Calculated properties

Calculations on ordered Ge<sub>0.5</sub>Sn<sub>1.5</sub>SiN<sub>4</sub> (No. 6) with PBE (remark: doubtful) yield a hole mass (harmonic mean over directions) of 1.788 m_e.
Calculations on delta-gallium selenide (No. 186) with GLLB-SC yield a hole mass (harmonic mean over directions) of 0.269 m_e. Experiment gives GaSe (P63mc) a hole mass of 1.17 m_e (film, 3 layers, in the basal plane, room-temperature ARPES).
Calculations on monoclinic Cd3SSeTe (Cm, monoclinic) with AM05 (remark: doubtful) yield a hole mass (harmonic mean over directions) of 0.181 m_e.
With PBE, we obtain for YSc<sub>2</sub>In<sub>3</sub>AlGaN<sub>8</sub> (No. 8) (remark: doubtful) a hole mass (harmonic mean over directions) of 0.634 m_e.
Calculations on ordered AlAs<sub>0.25</sub>P<sub>0.75</sub> (No. 215) with LAK yield a hole mass (harmonic mean over directions) of 0.354 m_e, a shear modulus (Hill average) of 54.09 GPa, a Young's modulus (Hill average) of 134.2 GPa, a highest zone-centre vibration of the computed cell of 431.9 cm⁻¹, an energy of mixing from AlP and AlAs in the F-43m structure of 7.644 meV/atom and a Poisson's ratio (Hill average) of 0.240.
Calculations on ordered Si<sub>1.5</sub>Ge<sub>1.5</sub>N<sub>4</sub> (No. 166) with PBEsol yield a hole mass (harmonic mean over directions) of 0.833 m_e and an energy of mixing from Si3N4 and Ge3N4 in the Fd-3m structure of -27.80 meV/atom.
Calculations on ordered K<sub>0.5</sub>Na<sub>0.5</sub>LaTi<sub>2</sub>O<sub>6</sub> (No. 44) with PBE (remark: doubtful) yield a hole mass (harmonic mean over directions) of 1.277 m_e.
Calculations on In<sub>2</sub>AlAs<sub>2</sub>Sb (No. 44) with r²SCAN yield a hole mass (harmonic mean over directions) of 0.088 m_e.
With PBE, we obtain for InAlGa2O6 (R3) (remark: doubtful) a hole mass (harmonic mean over directions) of 1.683 m_e.
With PBE+D3(BJ), we obtain for a sheet of BiSb<sub>5</sub>Se<sub>3</sub>Te<sub>6</sub> (No. 8) (2 monolayers) a hole mass (harmonic mean over directions) of 0.273 m_e.
With r²SCAN, we obtain for Sc<sub>3</sub>GaB<sub>5</sub>Al<sub>3</sub>N<sub>12</sub> (No. 157) a hole mass (harmonic mean over directions) of 0.987 m_e.
With PBEsol, we obtain for ordered Sn<sub>0.375</sub>Si<sub>0.625</sub> (No. 215) a hole mass (harmonic mean over directions) of 0.148 m_e, a shear modulus (Hill average) of 42.18 GPa, a Young's modulus (Hill average) of 104.7 GPa, a highest zone-centre vibration of the computed cell of 428.5 cm⁻¹ and an energy of mixing from Si and Sn in the Fd-3m structure of 132.7 meV/atom.
Calculations on ordered Sn<sub>0.2</sub>Ge<sub>0.8</sub>S<sub>0.2</sub>Te<sub>0.8</sub> (No. 8) with LDA (remark: doubtful) yield a hole mass (harmonic mean over directions) of 0.159 m_e.
Calculations on a sheet of orthorhombic GeS (Pnma) (2 layers) with LDA (remark: doubtful) yield a hole mass (harmonic mean over directions) of 1.378 m_e.
Calculations on BaSrSi2N4 (Cmc21) with PBEsol yield a hole mass (harmonic mean over directions) of 0.798 m_e and an energy of mixing from BaSiN2 and SrSiN2 in the Cmce structure of 13.45 meV/atom.
With LDA, we obtain for Cu3VSe3S (R3m) a hole mass (harmonic mean over directions) of 0.506 m_e and an energy of mixing from Cu3VS4 and Cu3VSe4 in the P-43m structure of -2.744 meV/atom.
With PBE, we obtain for Y<sub>3</sub>AlIn<sub>2</sub>N<sub>6</sub> (No. 156) a hole mass (harmonic mean over directions) of 2.308 m_e.
With r²SCAN+rVV10, we obtain for a sheet of Sb2Ge3O9 (P63/m) (2 layers) a hole mass (harmonic mean over directions) of 1.959 m_e.
With SCAN, we obtain for LiNCO (No. 8) (remark: doubtful) a hole mass (harmonic mean over directions) of 2.123 m_e.
With LDA, we obtain for thallium fluoride-I (remark: doubtful) a hole mass (harmonic mean over directions) of 0.903 m_e.
Calculations on ordered Mg<sub>0.5</sub>Zn<sub>0.5</sub>Cl<sub>2</sub> (No. 12) with LDA (remark: doubtful) yield a hole mass (harmonic mean over directions) of 1.286 m_e.
Calculations on a sheet of BiSb<sub>3</sub>Te<sub>6</sub> (No. 8) (3 monolayers) with PBE+D3 yield a hole mass (harmonic mean over directions) of 0.307 m_e.
Calculations on a sheet of Sn2S3Se (C2/m) (2 layers) with r²SCAN+D3(BJ) yield a hole mass (harmonic mean over directions) of 0.381 m_e.
Calculations on a sheet of MoTe4Br (P-1) (2 layers) with LDA (remark: doubtful) yield a hole mass (harmonic mean over directions) of 0.583 m_e.